Simulation summary

At the PBEsol level, hexagonal Cu3Sn2Bi (space group P63/mmc) shows a formation energy from the elements of 0.01 eV atom⁻¹.
At the HSE06 level, TbHO2 (space group P21/m) shows a largest local spin magnetic moment μ_spin of 5.907 μ_B. Experiment gives it an ordered moment of 8.02 μB (for Tb, 4.2 K, neutron powder diffraction).
According to SCAN+rVV10, a 2D form of monoclinic PdSnSe4 (space group C2/m) (4-layer slab) has a cleavage energy Ecl of 0.36 J/m².
At the HSE06 level, the neutral point defect As_Al in orthorhombic InAlAsSb (space group Pmn21) (32-atom cell, chemical potentials of the pure elements) (remark: doubtful: it includes the strain energy of another functional's geometry) shows a defect formation enthalpy ΔHf of 2.06 eV.